Calculated properties

Calculations on PbTiO3 (space group R3m) with GGA-PBEsol yield a calculated band gap of 2.11 eV.
Calculations on Cs₂MgSbI (space group Cc) with AM05 yield a calculated band gap of 1.31 eV.
With LDA, we obtain for YScIn₂N₄ (space group P2/m) a calculated band gap of 1.82 eV.
Experiment gives CdTe (P63mc) a band gap of 1.47 eV (film, UV-Vis absorption). Calculations on hexagonal cadmium telluride with GGA-PBEsol yield a calculated band gap of 0.66 eV.
When HfTiO4 (orthorhombic, Pbcn) is measured, the optical gap is 3.42 eV (nanostructure, nanocrystalline sputtered film, allowed indirect transition, optical transmission). With HSE03, we obtain for HfTiO4 (space group Pmc21) a calculated band gap of 4.00 eV.
Calculations on PNbO4 (space group Cmmm) with GGA-PBE yield a calculated band gap of 0.00 eV.
Calculations on KLaHf₂O₆ (100) (space group I4̄2m) (slab thickness = 5.7 Å) with r²SCAN yield a calculated band gap of 4.18 eV.
When Si0.5Ge0.5 (alloy, amorphous) is measured, the optical gap is 1.45 eV (film, hydrogenated a-Si,Ge:H, about 50 at.% Ge, glow discharge, Tauc plot). With PBE0@PBE, we obtain for ordered Si₀.₅Ge₀.₅ (010) (space group Cm) (H-capped slab of thickness 3.9 Å) a calculated band gap of 3.49 eV.
In experiments on bulk ZnS0.5Te0.5 (alloy), the band gap is 2.36 eV. With vdW-DF2, we obtain for ordered ZnS₀.₅Te₀.₅ (112̄0) (space group P3m1) (slab thickness = 4.0 Å) a calculated band gap of 2.70 eV.
With LDA, we obtain for the (11-20) surface of Au2AgSn (space group P-6m2) (4.2 Å film) a calculated band gap of 0.00 eV.
Calculations on ordered LiTa₀.₅Nb₀.₅O₃ (space group R3) with HSE06@PBE yield a calculated band gap of 5.44 eV.
Calculations on HfVS4 (space group P2/m) with r²SCAN yield a calculated band gap of 0.00 eV.
With GGA-PBEsol, we obtain for a (001) film of TiGe2 (about 11 Å thick, with Mo for the outermost Ti) a calculated band gap of 0.00 eV.
Measurements on bulk MgSiN2 (Pna21) find a band gap of 5.6 eV (X-ray emission and absorption). Calculations on beta-NaFeO2-type magnesium silicon nitride (100) (slab thickness = 13.3 Å) with LDA yield a calculated band gap of 2.19 eV.
With GGA-PBE, we obtain for a 2D slab of ordered GaTe₀.₅Se₀.₂₅S₀.₂₅ a calculated band gap of 1.34 eV.
With GGA-PBE, we obtain for the (11-20) surface of MgCdSe2 (space group P3m1) (4.3 Å film) a calculated band gap of 2.59 eV.